Calculated properties

- Zr$_{2}$RuCo$_{3}$ (space group R$\bar{3}$m, no. 166): hybrid DFT (HSE06) (remark: doubtful: the cells may be in different spin or electronic states, so their differences needn't come from the stated change) lowest zone-center optical phonon frequency (negative if imaginary) 72.68 cm^-1
- SiZr$_{2}$TiO$_{8}$ (space group Cmm2, no. 35): MACE-MPA-0 (machine-learned potential) (remark: without LO-TO splitting) highest Γ-point phonon frequency 787 cm^-1
- ZrHfNbN3 (space group P3m1), -0.75% biaxial strain in the (0001) plane: r2SCAN+SOC calculated E$_{g}$ 0.00 eV
- Ba$_{3}$STe$_{2}$ (space group I4/mmm, no. 139): PET-MAD-S 1.6 (machine-learned potential) (remark: without LO-TO splitting) highest Γ-point phonon frequency 187 cm^-1
- Ta$_{3}$Mn (space group Cmmm, no. 65): hybrid DFT (HSE06) heat of formation 0.45 eV atom⁻¹
- Mg$_{8}$Ir$_{2}$MnCu (space group P422, no. 89): DFT (PBEsol) (remark: not the ground state) alloy formation enthalpy from the I422 parent compounds Mg$_{4}$IrCu and Mg$_{4}$IrMn -0.598 meV/atom, Poisson's ratio ν$_{H}$ in the Hill approximation 0.322
- BN (space group F-43m): B3LYP volume 5.9 Å^3/atom; vs lab value: volume 5.91 Å³/atom (diffraction)
- Co$_{2}$HfSi$_{2}$ (space group I4/mmm, no. 139), +1.5% (100) biaxial strain: DFT (PBEsol) density of states within about 0.2 eV of the Fermi energy 0.496 states/eV per atom, E$_{strain}$ 6.256 meV/atom, average in-plane normal stress (+ tensile, − compressive) 5.131 GPa
- CaMgVI$_{6}$ (space group P312, no. 149), -1% (0001) biaxial strain: vdW-DF-cx maximum local spin moment 2.780 μB
- Mg$_{4}$ZnAl (space group I422, no. 97): DFT (PBEsol) B$_{0}$ 48 GPa
- TaWMo$_{4}$ (space group Cmmm, no. 65), -2% (010) biaxial strain: hybrid DFT (HSE06) density of states within about 0.2 eV of the Fermi energy 0.380 states/eV per atom, E$_{strain}$ 24.80 meV/atom, average in-plane normal stress (+ tensile, − compressive) -12.70 GPa
- In$_{2}$Ga$_{3}$Al$_{2}$P$_{7}$ (space group R3m, no. 160), lattice fixed to that of In$_{2}$Ga$_{3}$Al$_{2}$As$_{7}$: DFT (PBEsol) calculated E$_{g}$ 0.46 eV
- Ti$_{7}$In (space group Fm$\bar{3}$m, no. 225): PET-MAD-S 1.6 (machine-learned potential) B$_{0}$ 101 GPa
- Fr$_{2}$Na$_{2}$TeSe (space group Imma, no. 74): DFT (PBEsol) hole effective mass (harmonic mean over directions) 0.880 m₀, G$_{Hill}$ 8.25 GPa, polycrystalline Young's modulus (Hill) 21.37 GPa, ω$_{max}$(Γ) of the simulation cell 187.8 cm^-1, alloy formation enthalpy from the P4/nmm parent compounds FrNaTe and FrNaSe 9.964 meV/atom, Poisson's ratio ν$_{H}$ in the Hill approximation 0.295
- NbVMo2 (space group Fm-3m): OFR2 volume 15.3 Å^3/atom
- Ca$_{2}$SiGeO$_{6}$ (space group Fm$\bar{3}$m, no. 225): AFQMC E$_{coh}$ per atom 5.689 eV atom⁻¹
- MgScAuCu (space group F$\bar{4}$3m, no. 216): BEEF-vdW density of states within about 0.2 eV of the Fermi energy 0.653 states/eV per atom, average band velocity magnitude at E$_{F}$ 5.332 10⁵ m/s
- Ti$_{3}$NbCo$_{4}$Ni$_{2}$Al$_{2}$ (space group Cm, no. 8): vdW-DF-cx density of states within about 0.4 eV of the Fermi energy 0.858 states/eV per atom
- YAl$_{3}$O$_{6}$ (space group R3, no. 146), +2.25% [0001] uniaxial strain: r2SCAN+D3(BJ) calculated E$_{g}$ 5.99 eV
- PbHfO$_{3}$ (space group R3m, no. 160): WC volume 14.3 Å^3/atom; vs lab value: PbHfO3 (Pbam): volume 13.97 Å³/atom (diffraction)
- Mg5ZnTeS2Se3 (space group P1): DFT (r2SCAN) heat of formation -1.34 eV atom⁻¹
- SnHg2Cd2S5 (space group Imm2): r2SCAN-L hole effective mass (harmonic mean over directions) 2.979 m₀
- MoNi$_{5}$ (space group Cmmm, no. 65): OFR2 density of states within about 0.2 eV of the Fermi energy 0.915 states/eV per atom
- Ba$_{2}$Lu$_{2}$O$_{5}$ (space group P4/mmm, no. 123), -1.5% (001) biaxial strain: MACE-MPA-0 (machine-learned potential) E$_{strain}$ 5.983 meV/atom, average in-plane normal stress (+ tensile, − compressive) -3.686 GPa
- Ba3SrCd2S6 (space group Cm): DFT (r2SCAN) ρ$_{calc}$ 4.519 g/cc, average distance from each atom to its closest neighbor 2.872 angstrom, lattice constant a 21.67 angstrom, lattice constant b 4.191 angstrom, unit-cell parameter c 7.854 angstrom, β (conventional cell) 109.2 degrees
- GaGeIO6 (space group P312): DFT (r2SCAN) volume 12.4 Å^3/atom
- Sr6Ag3AlSn2 (space group C2): optB88-vdW density of states within about 0.4 eV of the Fermi energy 0.705 states/eV per atom
- Zr$_{2}$RhAu (space group P4/mmm, no. 123): PBEsol+DMFT calculated E$_{g}$ 0.00 eV
- BaBiS$_{3}$ (space group Imma, no. 74): DFT (PBEsol) volume 27.5 Å^3/atom
- ErFe₂Si₂ (space group I4/mmm, #139), +2% isotropic strain within the (001) plane: PBEsol+DMFT (remark: 4f levels left out) calculated E$_{g}$ 0.00 eV
- Zr$_{4}$NiCu (space group I422, no. 97): hybrid DFT (HSE06) heat of formation -0.15 eV atom⁻¹
- Hg$_{2}$Zn$_{3}$S$_{5}$ (space group R3m, no. 160): MS0 average electron effective mass 0.12 m₀